DFT results

monoclinic C₃Hf₆O₂ in C2/m, No. 12 | SCAN+rVV10 | density of states N(E) averaged over approximately E_F ± 0.4 eV 0.270 states/eV per atom
tetragonal Al₃NbRh₂ in P4/mmm, No. 123, tin-on-aluminum substitution (8-fold site), 1/12 substitution | DFT-PBEsol | substitution energy 2.04 eV
AgBSe2 in P-1 | r2SCAN+rVV10 (remark: doubtful: it includes the strain energy of another functional's geometry) | heat of formation -0.05 eV atom⁻¹
tetragonal Nb₂Ta in I4/mmm, No. 139 | DFT-r2SCAN | a 3.303 angstrom | cell length c 9.915 angstrom | density 11.26 g/cm3 | mean nearest-neighbor separation 2.852 angstrom | minimum distance between any two atoms 2.843 angstrom
rhombohedral Ag₄Se₈Sn₃ in R3̄m, No. 166, neutral selenium-on-tin antisite defect, cell size N_atoms = 30 | DFT-r2SCAN | density of states N(E) averaged over approximately E_F ± 0.4 eV 0.268 states/eV per atom
rhombohedral NOZr₆ in R3̄, No. 148, neutral zirconium-site vacancy, 32-atom supercell, elemental reference states | DFT-HSE06 (remark: doubtful: it includes the strain energy of another functional's geometry) | energy of formation 3.78 eV
tetragonal CrV₄W₃ in P4/mmm, No. 123, (110) surface, d_slab = 6.4 Å | DFT-r2SCAN | workfunction 4.89 eV
orthorhombic HgO₃Zn₂ in Fdd2, No. 43, indium-on-zinc substitution (site 1 of 3), 1/8 substitution | r2SCAN+D3(BJ)-ATM | substitution energy -0.31 eV
Sr2SnO4 in P42/ncm, Ga substituting for Sn, 1 in 4 | DFT-HSE06 (remark: doubtful: the cell isn't fully relaxed) | calculated widest band gap in the vicinity of the Fermi level 3.765 eV | calculated HOMO-LUMO energy gap ΔE_HL 0.472 eV | cell spin magnetic moment 1 μ_B | largest local spin magnetic moment μ_spin 0.330 μ_B [observed: undoped Sr2SnO4 (Cmce): optical gap = 4.6 eV (roughly, at an unstated temperature, by optical absorption)]
cubic CoHfInNi in F4̄3m, No. 216, (110) surface, d_slab = 4.4 Å | DFT-HSE06 | total magnetic moment per atom 0.12 μB/atom
wolframite InNbO₄ | WC | calculated widest band gap in the vicinity of the Fermi level 3.108 eV | calculated HOMO-LUMO energy gap ΔE_HL 3.108 eV
tetragonal CuNi₂W in P4/mmm, No. 123, (110) surface, d_slab = 5.6 Å | DFT-PBEsol | density of states N(E) averaged over approximately E_F ± 0.2 eV 0.638 states/eV per atom
tetragonal AsPt₈Sc₂ in P4/mmm, No. 123, germanium-on-arsenic substitution, 1/4 substitution | DFT-HSE06 (remark: doubtful: it includes the strain energy of another functional's geometry) | substitution energy -0.31 eV
hexagonal CN₂Nb₂W in P6̄m2, No. 187 | OFR2 | density of states N(E) averaged over approximately E_F ± 0.4 eV 0.243 states/eV per atom
orthorhombic LaYO3 in Pnma, Pb substituting for Y, 1 in 8 | DFT-HSE06 | calculated widest band gap in the vicinity of the Fermi level 2.483 eV | calculated HOMO-LUMO energy gap ΔE_HL 0.674 eV | cell spin magnetic moment 0.999 μ_B | largest local spin magnetic moment μ_spin 0.292 μ_B
InAl2P2As in P63mc, S substituting for As, 1 in 8 | DFT-r2SCAN (remark: doubtful) | substitution energy -0.06 eV
PdNiAu2Sn6 in P21/c, (010) surface, 9.6 Å film | DFT-r2SCAN | workfunction 4.26 eV
Fe5Co3 in P4/mmm, neutral Co vacancy (site 1 of 2), 32-atom cell, Fe-rich | PET-OMat-S (machine-learned potential) | energy of formation 1.64 eV
tetragonal LaRuSn₃ in I4mm, No. 107, zinc-on-tin substitution (6-fold site), 1/15 substitution | DFT-HSE06 | density of states N(E) averaged over approximately E_F ± 0.4 eV 0.366 states/eV per atom
rhombohedral HgIr₃La₂ in R3̄m, No. 166 | DFT-HSE06 | mean atomic volume 20.0 A^3/atom
tetragonal Au₄GaLa₂Si₃ in P4̄m2, No. 115 | MS-PBEl | density of states N(E) averaged over approximately E_F ± 0.4 eV 0.346 states/eV per atom
tetragonal BaFIrSb in P4/nmm, No. 129 | PET-MAD-S 1.6 (machine-learned potential) | mean atomic volume 22.7 A^3/atom
triclinic La₂O₉W₂ in P1̄, No. 2, scandium-on-lanthanum substitution (site 1 of 2), 1/4 substitution | r2SCAN+D3(BJ) | substitution energy 2.24 eV
Ca3Ag2 in P4/mbm, (100) surface, 16.0 Å film | r2SCAN+SOC (remark: doubtful) | density of states N(E) averaged over approximately E_F ± 0.2 eV 0.665 states/eV per atom